Calculated properties

GaLiSTe [Cc] / DFT-PBEsol / Debye temperature from elastic wave velocities: 231.2 K
I2NiSe6 [P-1] / MS1 / average electron effective mass: 0.73 m0
Ca2LaO6Ru [P-1] / DFT-r2SCAN (remark: not the ground state) / ρ: 4.976 g/cm3 / mean nearest-neighbour distance: 2.071 Å / lattice parameter a: 5.619 Å / lattice parameter b: 5.778 Å / cell length c: 5.785 Å / mean bond length between the Ca site and its 12 nearest neighbours: 2.915 Å
Ge3S2Se2Sn [R3m] / DFT-r2SCAN (remark: doubtful: it relaxed to a cell whose proportions differ from the given one's by over 8%) / Debye temperature from elastic wave velocities: 220.6 K
CoFe2Ni2Pt [P4mm], biaxially strained by -1.6% in the (110) plane / HISS (remark: doubtful: it relaxed to a cell whose proportions differ from the given one's by over 8%) / electronic density of states near the Fermi level (within about 0.2 eV): 0.262 states/eV per atom / spin polarization P close to the Fermi level: -19.39 % / maximum atom-resolved spin moment: 3.434 μ_B / total energy per atom referenced to zero strain: -37.00 meV/atom / mean in-plane normal stress in the tension-positive convention: -1.521 GPa
ordered GeS0.5Se1.5 [Cm], biaxially strained by -3.6% in the (001) plane / r2SCANh / computed energy band gap: 1.8 eV
B3 magnesium selenide / DFT-HSE06 (remark: without LO-TO splitting) / highest optical phonon frequency at Γ: 272 cm^-1
RbBiIn2I6 [R3] / DFT-PBEsol / average electron effective mass: 1.00 m0
NbWRu6Si4 [I4/mmm], at 4 GPa / HISS / electronic density of states near the Fermi level (within about 0.4 eV): 0.317 states/eV per atom
NaAlAsH [P63mc], -2% uniaxial strain along [11-20] / DFT-PBEsol / V/N: 18 A^3/atom
As2Mn2Zr [I4/mmm] / DFT-PBEsol / V/N: 15 A^3/atom
Al2Cd2Te6Zn [P1] / DFT-r2SCAN / hole effective mass m_h* harmonically averaged over directions: 0.789 m0
Ag2AsCuS4 [I-4] / PET-OMAD-S (machine-learned potential) / lowest Γ-point phonon frequency excluding acoustic modes (imaginary reported as negative): 33.63 cm^-1 / directionally averaged lattice thermal conductivity κ_L at room temperature: 0.834 W/(m·K) / κ_L (⊥ c, 300 K): 0.862 W/(m·K) / c-axis κ_lat at room temperature: 0.777 W/(m·K) / κ_l,avg (300 K, no isotope scattering): 0.835 W/(m·K)
GeS4Si3V4 [I-42m] / DFT (LDA) (remark: doubtful: it includes the strain energy of another functional's geometry) / formation energy: -0.6 eV/atom
rocksalt strontium oxide [Fm-3m] / rigid-ion Morse (force field) / V/N: 17 A^3/atom; vs experimental value: volume 17.01 Å³/atom (diffraction)
AlO6Pb2Ta [Fm-3m], biaxially strained by -1% in the (001) plane / OFR2 / computed energy band gap: 2.7 eV
HfS8Sn3 [P2] / DFT-r2SCAN / ρ: 4.914 g/cm3 / mean nearest-neighbour distance: 2.524 Å / lattice parameter a: 5.811 Å / lattice parameter b: 7.214 Å / cell length c: 6.377 Å / angle β between the conventional lattice vectors a and c: 90.55 deg
MgHg4STe4 [Imm2], -2% uniaxial strain along [001] / DFT-HSE06 / computed energy band gap: 0.3 eV
Ge2MoSi2W [C2/m] / HISS / electronic density of states near the Fermi level (within about 0.2 eV): 0.056 states/eV per atom
Ag2Ga2GeO6 [C2/m] / WC / V/N: 13 A^3/atom
RbNaZn2As2 [P-3m1] / DFT-r2SCAN / formation energy: -0.6 eV/atom
CdPb6STe6 [R3m] / MACE-MPA-0 (machine-learned potential) (remark: without LO-TO splitting) / highest optical phonon frequency at Γ: 206 cm^-1
PbSSeSn [Pmm2] / vdW-DF2 (remark: doubtful: the gap is so narrow that the bands may be inverted) / hole effective mass m_h* harmonically averaged over directions: 0.136 m0
davemaoite (calcium metasilicate) [Pm-3m] / MS-PBEl / V/N: 9 A^3/atom; vs experimental value: CaSiO3 (P-1): volume 12.56 Å³/atom (diffraction)
NaSbTe2 [R3m] / PET-MAD-S 1.6 (machine-learned potential) / elastic stiffness c44: 6.93 GPa / Poisson's ratio (Voigt–Reuss–Hill average): 0.315 / polycrystalline longitudinal elastic wave velocity v_l: 2.893 km/s / aggregate shear-wave velocity V_S: 1.504 km/s / Debye temperature from elastic wave velocities: 157.3 K
Co2CuNb3 [P-3m1] / r2SCAN+rVV10 / V/N: 14 A^3/atom
ordered Cs0.5K1.5S [P-4m2] / DFT-r2SCAN / formation energy: -1.2 eV/atom
Pb4SSe2Te [Cmmm] / LAK (remark: doubtful) / average electron effective mass: 0.18 m0
Br4CdI2InTl [C2] / DFT-r2SCAN (remark: without LO-TO splitting) / highest optical phonon frequency at Γ: 172 cm^-1
NbScSe4 [C2/m] / DFT-r2SCAN / formation energy: -1.1 eV/atom
CdF6Sn [P312] / DFT (LDA) / computed energy band gap: 3.6 eV
Ca5NbO6 [C2/m] / DFT-r2SCAN (remark: without LO-TO splitting) / highest optical phonon frequency at Γ: 439 cm^-1